First-principles data

Calculations on CaSnO3 (space group R-3) with r²SCAN yield a lattice constant a of 5.516 Å, a lattice constant c of 15.34 Å, a density of 5.099 g/cm³, a mean distance to the nearest neighbour of 2.107 Å and a shortest distance from Sn to another atom of 2.059 Å. Measurements on CaSnO3 (R-3) find a = 5.487, c = 15.287 Å (diffraction). Measurements on CaSnO3 (perovskite type, Pnma) find a density of 5.572 g/cm³ (X-ray cell volume). With GGA-PBEsol, we obtain for Ba2RuCuN (space group P4/mmm) a lattice constant a of 5.618 Å, a lattice constant c of 3.758 Å, a density of 6.346 g/cm³ and a mean distance to the nearest neighbour of 2.551 Å. With r²SCAN, we obtain for Sc₃N₂ (space group P-3m1, #164) a lattice constant a of 3.211 Å, a lattice constant c of 7.921 Å, a density of 3.824 g/cm³, a mean distance to the nearest neighbour of 2.198 Å, a shortest distance from Sc to its first shell of neighbours of 2.176 Å and a longest distance from Sc to its first shell of neighbours of 2.289 Å. Calculations on HfPdAuIn (space group Imm2, #44) with r²SCAN yield a lattice constant a of 4.702 Å, a lattice constant b of 4.706 Å, a lattice constant c of 6.611 Å, a density of 13.55 g/cm³, a mean distance to the nearest neighbour of 2.871 Å and a mean distance from Au to its 8 nearest neighbours of 2.875 Å. Calculations on CaRuO₄F (space group C2/m, #12) with GGA-PBEsol yield a lattice constant a of 9.465 Å, a lattice constant b of 7.510 Å, a lattice constant c of 7.012 Å, a density of 3.128 g/cm³, a mean distance to the nearest neighbour of 1.843 Å and a β of the conventional cell of 107.3 °. With r²SCAN, we obtain for Ba2WO5 (space group Pnma) a lattice constant a of 7.422 Å, a lattice constant b of 5.736 Å, a lattice constant c of 11.53 Å, a density of 7.285 g/cm³, a mean distance to the nearest neighbour of 2.095 Å and a shortest distance from W to its first shell of neighbours of 1.834 Å. In the lab, Ba2WO5 (Pnma) shows a = 7.383, b = 5.714, c = 11.47 Å (single crystal, single-crystal X-ray diffraction, on the paper's own axes). Calculations on CuBiZrS₄ (space group Imma, #74) (under 2 GPa pressure) with r²SCAN yield a lattice constant a of 7.458 Å, a lattice constant b of 7.527 Å, a lattice constant c of 10.84 Å, a density of 5.369 g/cm³, a mean distance to the nearest neighbour of 2.412 Å and a shortest distance from Zr to its first shell of neighbours of 2.551 Å. Calculations on KRbPdO₂ (space group C2/m, #12) with r²SCAN yield a lattice constant a of 9.353 Å, a lattice constant b of 6.128 Å, a lattice constant c of 6.324 Å, a density of 5.120 g/cm³, a mean distance to the nearest neighbour of 2.363 Å and a β of the conventional cell of 109.7 °. Calculations on Rn (space group P6₃/mmc, #194) (under 3 GPa pressure) with HSE06+D3 yield a lattice constant a of 4.113 Å, a lattice constant c of 6.718 Å, a density of 7.492 g/cm³, a mean distance to the nearest neighbour of 4.113 Å and a mean distance from the Rn site to its 12 nearest neighbours of 4.113 Å. Calculations on RbScO₂ (space group P6₃/mmc, #194) (under 3 GPa pressure) with HSE yield a lattice constant a of 3.223 Å, a lattice constant c of 12.65 Å, a density of 4.742 g/cm³, a mean distance to the nearest neighbour of 2.309 Å, a shortest distance from Sc to its first shell of neighbours of 2.146 Å and a longest distance from Sc to its first shell of neighbours of 2.146 Å. Measurements on RbScO2 (β, P63/mmc) at ambient pressure find a = 3.25, c = 12.79 Å (X-ray diffraction). With r²SCAN, we obtain for CrGe (space group P213) a lattice constant a of 4.809 Å, a density of 7.443 g/cm³, a mean distance to the nearest neighbour of 2.467 Å, a shortest distance from Ge to its first shell of neighbours of 2.467 Å and a longest distance from Ge to its first shell of neighbours of 2.980 Å. Experimentally, CrGe (P213) has a = 4.796 Å (single crystal, powder X-ray diffraction). Calculations on zinc-blende beryllium telluride with r²SCAN yield a lattice constant a of 5.663 Å, a density of 4.998 g/cm³, a mean distance to the nearest neighbour of 2.452 Å, a shortest distance from Be to its first shell of neighbours of 2.452 Å and a longest distance from Be to its first shell of neighbours of 2.452 Å. Experiment gives BeTe (F-43m) a = 5.626 Å (sphalerite, 298 K) and a density of 5.09 g/cm³ (zincblende, calculated density).